## Cr$_3$MnSe$_8$ [R$\bar{3}$m], -3% biaxial strain in the (0001) plane
vdW-DF2 results
density of states within about 0.4 eV of the Fermi energy: 0.529 states/eV per atom
DOS spin polarization near E$_F$: 65.23 %
highest spin moment of any atom: 2.884 μ_B

## In$_3$B$_3$N$_4$P$_2$ [Amm2], on the lattice of In3B3N4As2
DFT-LDA results
density of states within about 0.4 eV of the Fermi energy: 0.202 states/eV per atom

## TlInZn$_2$Bi$_2$ [Cm]
DFT-LDA results
density of states within about 0.4 eV of the Fermi energy: 0.411 states/eV per atom

## Mn2AlB2 MAB phase [Cmmm], spins parallel
r2SCAN meta-GGA results
density of states within about 0.4 eV of the Fermi energy: 0.513 states/eV per atom
DOS spin polarization near E$_F$: -38.91 %
highest spin moment of any atom: 2.368 μ_B
measured: Mn2AlB2 (Cmmm): ordered moment = 0.71 μB (for Mn, at 1.6 K, by neutron diffraction)

## Nb$_6$Zn$_7$ [R$\bar{3}$m]
HSE06 hybrid DFT results
density of states within about 0.4 eV of the Fermi energy: 0.435 states/eV per atom

## Cr$_3$Mg$_4$Al$_4$ [Cm], on the lattice of Cr3Al4In4
r2SCAN meta-GGA results
density of states within about 0.4 eV of the Fermi energy: 0.431 states/eV per atom
DOS spin polarization near E$_F$: -26.20 %
highest spin moment of any atom: 3.844 μ_B

## Nb$_2$Ti$_3$S$_2$Se$_8$ [P3m1], on the lattice of Nb2Sn3S2Se8
DFT-LDA results
density of states within about 0.4 eV of the Fermi energy: 0.548 states/eV per atom

## Ca$_3$Fe$_2$CuO$_8$ [Pmmm]
GGA-PBEsol results
density of states within about 0.4 eV of the Fermi energy: 0.242 states/eV per atom
DOS spin polarization near E$_F$: -37.82 %
highest spin moment of any atom: 2.482 μ_B

## SbB7P6As2 [P3m1]
HSE06 hybrid DFT results
density of states within about 0.4 eV of the Fermi energy: 0.049 states/eV per atom

## tetragonal spinel ZnV$_2$O$_4$, +2% biaxial strain in the (100) plane
GGA-PBEsol results
density of states within about 0.4 eV of the Fermi energy: 0.641 states/eV per atom
highest spin moment of any atom: 1.583 μ_B
elastic strain energy: 7.472 meV atom⁻¹
mean in-plane stress (negative in compression): 5.985 GPa
measured: unstrained ZnV2O4 (I41/amd): ordered moment = 0.65 μB (for V, 1.8 K, neutron powder diffraction)

## Zr$_3$SnSe$_6$Te$_2$ [P1], at 2 GPa
DFT-LDA results
density of states within about 0.4 eV of the Fermi energy: 0.288 states/eV per atom

## W3MoCu2Al10 [P4/mmm], +1% biaxial strain in the (001) plane, other dimensions held
r2SCAN meta-GGA results
remark: doubtful: the average over energy may be far from the value at the Fermi level itself, and can even change the other way
density of states within about 0.4 eV of the Fermi energy: 0.129 states/eV per atom

## Pt$_3$In$_2$ [P6$_3$/mmc], -3% uniaxial strain along [1-100], other dimensions held
GGA-PBEsol results
remark: doubtful
density of states within about 0.4 eV of the Fermi energy: 0.210 states/eV per atom

## CaPd$_4$O$_8$ [R$\bar{3}$m], -1.5% biaxial strain in the (0001) plane
GGA-PBEsol results
remark: doubtful: the average over energy may be far from the value at the Fermi level itself, and can even change the other way
density of states within about 0.4 eV of the Fermi energy: 0.784 states/eV per atom

## UIr$_6$Ge$_6$ [P6/mmm]
GGA-PBEsol results
remark: not the ground state; doubtful
density of states within about 0.4 eV of the Fermi energy: 0.713 states/eV per atom
highest spin moment of any atom: 1.778 μ_B

## Ag$_{12}$CuAu [Cmmm], +1% uniaxial strain along [100]
TASK results
density of states within about 0.4 eV of the Fermi energy: 0.234 states/eV per atom